Calculated properties

We ran GGA-PBE on Ga3As2Sb in P3m1 ((0001) biaxial strain, ε = -2%) and found that its strain along the (0001) plane normal is 0.899 %. When GeSiO4 in P2 (-1.5% uniaxial deformation along [001]) is calculated with r²SCAN (remark: without LO-TO splitting), the top zone-centre optical mode is 1117 cm⁻¹. We ran GLLB-SC on ScAl3N4 in C2/m and found that its reciprocal of the direction-averaged inverse hole effective mass is 0.580 m0. When gamma-InSe in R3m ([11-20] axis strained by +2%, remaining dimensions unchanged) is calculated with PBE+D3(BJ), the average nearest-neighbor distance is 2.667 angstrom, the shortest bond length from In to its first coordination sphere is 2.666 angstrom and the largest In–ligand distance in the first coordination shell is 2.801 angstrom. We ran DFT-LDA on Sb5AlP6 in Pm and found that its density of states within about 0.4 eV of the Fermi energy is 0.200 states/eV per atom. When Ir2Pd3 in Immm (+3.6% [001]/[100] shear strain) is calculated with GGA-PBE, the density of states within about 0.2 eV of the Fermi energy is 1.337 states/eV per atom. When Pb2STe in C2/m (C2/m ordered phase) is calculated with GGA-PBEsol, the volume is 29 Å3/atom. When Hg2Zn3SeTe4 in Imm2 ((001) biaxial strain, ε = +1.5%) is calculated with GGA-PBE (remark: doubtful), the strain energy per atom is 1.881 meV atom⁻¹. We ran GGA-PBE on wurtzite ZnO in P63mc (+0.8% uniaxial deformation along [1-100]) and found that its strain energy per atom is 0.308 meV atom⁻¹ and its σ_uniaxial (tensile > 0) is 0.950 GPa. We ran GGA-PBEsol on K2CdZnSb2 in P-6m2 and found that its E_f is -0.3 eV atom⁻¹. We ran GGA-PBE on AgCuAu2Sn2 in Immm and found that its largest Sn–ligand distance in the first coordination shell is 3.094 angstrom. We ran r²SCAN on LaBi2FeO6 in R3 (at 20 GPa) and found that its magnetic moment per atom is 0.5 Bohr magnetons per atom. As measured, unstrained TiSi2 (Fddd) has a volume of 14.14 Å³/atom (diffraction). We ran GGA-PBE on C49 TiSi2 (+1% uniaxial deformation along [010]) and found that its volume is 14 Å3/atom. When In3Na5O4 in C2/m is calculated with GGA-PBE, the E_f is -0.9 eV atom⁻¹. We ran GFN1-xTB (tight binding) on PdNi3Si4 in Pm (remark: doubtful: it relaxed to a cell whose proportions differ from the given one's by over 8%) and found that its G_VRH is 28.24 GPa and its Hill-averaged Young's modulus is 77.50 GPa. We ran GGA-PBE on CdZnSSe in P3m1 (+1.2% biaxial strain in the (0001) plane) and found that its min. optical phonon freq. at Γ (imag. as negative) is 46.17 cm⁻¹. When Sn2Hg6Se5Te3 in Pm is calculated with DFT-LDA (remark: doubtful: it includes the strain energy of another functional's geometry), the E_f is -0.1 eV atom⁻¹. We ran PBE0@PBE on LaYAl2O6 in I-42m and found that its calculated energy gap is 6.2 eV. When Cs2NaSbCl6 double perovskite is calculated with GW (G0W0@PBE), the calculated energy gap is 4.9 eV. We ran GGA-PBEsol on CoNiAl2 in P4/mmm and found that its density of states within about 0.2 eV of the Fermi energy is 0.556 states/eV per atom and its average electron speed at the Fermi level is 3.823 10⁵ m/s. When VMoSeTe3 in P-3m1 is calculated with RPBE, the density of states within about 0.4 eV of the Fermi energy is 0.260 states/eV per atom, the spin polarization P close to the Fermi level is -22.00 % and the maximum site-projected spin moment is 1.127 μ_B. When Ag2CuAl9 in P4/mmm ((001) biaxial strain, ε = +0.8%) is calculated with GGA-PBEsol, the density of states within about 0.4 eV of the Fermi energy is 0.362 states/eV per atom, the strain energy per atom is 1.312 meV atom⁻¹ and the average in-plane stress (σxx + σyy)/2 (tensile > 0) is 1.245 GPa. We ran GGA-PBEsol on a free-standing 2D crystal of InGaTe2 and found that its min. optical phonon freq. at Γ (imag. as negative) is 36.91 cm⁻¹. When Mg2PBr in R3m ((11-20) biaxial strain, ε = -3%) is calculated with GGA-PBE, the volume is 27 Å3/atom.